Mg5ZnO6 (space group P-6m2), -1% biaxial strain in the (11-20) plane | r2SCAN | energy difference ΔE with respect to the unstrained lattice: 1.414 meV/atom | avg. in-plane stress (+ = tension): -1.917 GPa
Rh5Pb3 (space group Cmmm) | HISS | calculated VBM–CBM gap: 0.0 eV
ordered GaMo0.5W0.5O4F (space group P-4m2), under uniaxial strain of +1.6% in the [100] direction, other dimensions fixed | r2SCAN | lowest zone-center optical phonon frequency (negative if imaginary): -48.47 1/cm
PbSbO2Br (space group Cmcm) | r2SCAN | formation energy: -1.4 eV/atom
PNO (space group I2_12_12_1) | RPA@r²SCAN | formation energy: -1.2 eV/atom; vs experiment: PNO (alloy, I-42d): formation enthalpy = -371.7 kJ/mol, or -1.284 eV/atom (298 K, high-temperature solution calorimetry in sodium molybdate melt)
ordered Cd0.25Hg0.25Zn0.5Se (space group Cm), uniaxial strain ε = -1% along [100] | PBEsol | energy difference ΔE with respect to the unstrained lattice: 0.439 meV/atom | uniaxial stress (tension positive): -0.552 GPa
ZnTiN2 (space group I-42d) | PET-OMAD-S (machine-learned potential) | bulk modulus B0: 164 GPa
Ti3MoAl4 (space group C2) | HSE06 | calculated VBM–CBM gap: 0.0 eV
PbCdBr2I2 (space group C2/m) | r²SCAN+rVV10 (remark: doubtful) | directional harmonic mean hole mass ⟨1/mh*⟩⁻¹: 0.901 m₀
Y4Te3S4 (space group C2/m), +2.4% shear strain between [100] and [010] | PBEsol | lowest zone-center optical phonon frequency (negative if imaginary): -32.62 1/cm | average electronic part of the relative permittivity: 9.171 | isotropically averaged refractive index n(λ → ∞): 3.028
ordered Sn0.1Si0.3Ge0.6 (space group Cm) | HSE06 | directional harmonic mean hole mass ⟨1/mh*⟩⁻¹: 0.132 m₀ | ΔH_mix relative to SnGe9 (Imm2) and SnSi9 (Imm2): 14.31 meV/atom
CaMnS2O8 (space group C2/m) | PBEsol | formation energy: -1.9 eV/atom
RbMgTlF4 (space group I4mm), under biaxial strain of -1.2% in the (001) plane | PBEsol | energy difference ΔE with respect to the unstrained lattice: 1.484 meV/atom | avg. in-plane stress (+ = tension): -1.254 GPa
rutile SnO2 (space group P42/mnm), +3.6% shear strain between [001] and [110] | HSE06 | mean nearest-neighbour distance: 2.049 Å | min. Sn–1NN distance: 2.039 Å | maximum first-shell Sn–neighbour separation r_max: 2.081 Å
TiNiGe (space group P4/nmm) | PET-OMat-S (machine-learned potential) (remark: without LO-TO splitting) | highest-frequency Γ mode without LO–TO splitting: 288 1/cm
Pd2AuInSn (space group P3m1) | PBEsol | bulk modulus B0: 127 GPa
TaRh (space group P4/mmm) | r2SCAN | density of electronic states g(E) within roughly 0.2 eV on either side of the Fermi level: 0.728 states/eV per atom | Fermi-surface average of vF: 6.363 10⁵ m/s | ħω_p (directional average): 7.464 eV | bare in-plane plasma frequency ωp,ab: 7.398 eV | c-axis Drude plasma frequency: 7.593 eV | direction-averaged ρλ: 6.330 10⁻¹⁶ Ω m²
Au2ZnGeS4 (space group I-42m) | r²SCAN+SOC | formation energy: -0.3 eV/atom
ZrCu2Ni2Ga (space group Imm2), under biaxial strain of -0.5% in the (001) plane | PET-OMat-S (machine-learned potential) | energy difference ΔE with respect to the unstrained lattice: 0.333 meV/atom | avg. in-plane stress (+ = tension): -0.826 GPa
ordered GaSe0.5S0.5 (space group R3m), under biaxial strain of -1% in the (0001) plane | PET-OMAD-S+D3(BJ) (machine-learned potential) | mean atomic volume: 21 Å^3/atom
CuAgAl2C2O2Cl8 (space group P1), +1.5% uniaxial strain along [010] | HSE06+D3(BJ) | calculated VBM–CBM gap: 5.4 eV
TaIrAu (space group Imm2) | HSE06 | lowest zone-center optical phonon frequency (negative if imaginary): 96.07 1/cm
Cd5OSe4 (space group I-4m2) | HSE06 (remark: without LO-TO splitting) | highest-frequency Γ mode without LO–TO splitting: 323 1/cm
MgPb2S3 (space group Immm) | HSE06 | calculated Eg (direct): 1.878 eV